formula	space group	theory	ΔH_f [eV per atom]	measured
Sn2Cs4Br3Cl9	Cmm2	DFT (r2SCAN)	-1.71	-
GaGe8As	Imm2	hybrid DFT (HSE06)	-0.06	-
LiSiBS4	I-4	DFT (r2SCAN)	-0.84	-
gallium aluminum antimonide GaAl6Sb7	R3m	DFT (r2SCAN)	-0.27	-
UMgAsN	P4/nmm	DFT (r2SCAN)	-1.20	-
alpha-NdB3O6	-	DFT (r2SCAN)	-2.96	-
Hg2GeSiP4	I-4	hybrid DFT (HSE06)	-0.08	-
CrBeB3O7	R3m	r2SCAN+U	-2.58	-
La4Ga6O15	Ima2	DFT (r2SCAN)	-2.78	-
niobium germanide NbGe	Pnma	DFT (r2SCAN)	-0.27	-
nickel beryllium germanide Ni14BeGe5	P4/nmm	DFT (r2SCAN)	-0.24	-
molybdenum oxide MoO3	P-1	DFT (r2SCAN)	-2.07	MoO3 (Pnma): formation enthalpy = -745.3 kJ/mol (298 K, Kubaschewski thermochemical tables)
HgZnS2	I-42d	r2SCANh	-0.63	-
Sc-Tc compound ScTc2	P63/mmc	DFT (r2SCAN)	-0.32	-
Ca4TlPb3	P4/mmm	DFT (r2SCAN)	-0.61	-
Li-Zr-Ir-Sn compound LiZrIrSn	F-43m	r2SCANh	-0.93	-
yttrium titanium germanide YTiGe	I4/mmm	DFT (LDA)	-0.73	-
RuTeSe	Pmn21	hybrid DFT (HSE06)	-0.58	-
sodium tungsten oxide Na2W2O7	P21	DFT (r2SCAN)	-2.33	Na2W2O7 (Cmce): formation enthalpy = -2401 kJ/mol, or -2.262 eV/atom
bismuth antimonide Bi13Sb2	P-3m1	r2SCAN+rVV10	0.06	-
Sc5As4Te	Immm	DFT (r2SCAN)	-1.55	-
tungsten oxide WO3	P63/m	r2SCAN+U	-2.06	WO3 (yellow, P21/c): formation enthalpy = -840 kJ/mol, or -2.18 eV/atom (298 K)
Ga2Ge3O9	Cm	hybrid DFT (HSE06)	-1.76	-
Mn2MgLiGeAs	Pmm2	DFT (r2SCAN)	-0.44	-
platinum tantalum nitride PtTaN2	P63/mmc	DFT (r2SCAN)	-0.58	-
sodium thallium indium sulfide NaTl6In7S14	R-3	DFT (r2SCAN)	-0.75	-
lanthanum indium antimonide LaInSb2	P21/m	r2SCAN+rVV10	-0.84	-
Cr3Fe2Ag4Na3O16	Cm	r2SCAN+U	-1.40	-
sodium iridium boride Na3IrB	P1	DFT (r2SCAN)	-0.09	-
cesium magnesium aluminum telluride CsMg6Al5Te14	P1	r2SCANh	-0.91	-
TiSiO4	Cmcm	hybrid DFT (HSE06)	-2.91	-
AlCdMgBiTe2	P3m1	r2SCAN+rVV10	-0.50	-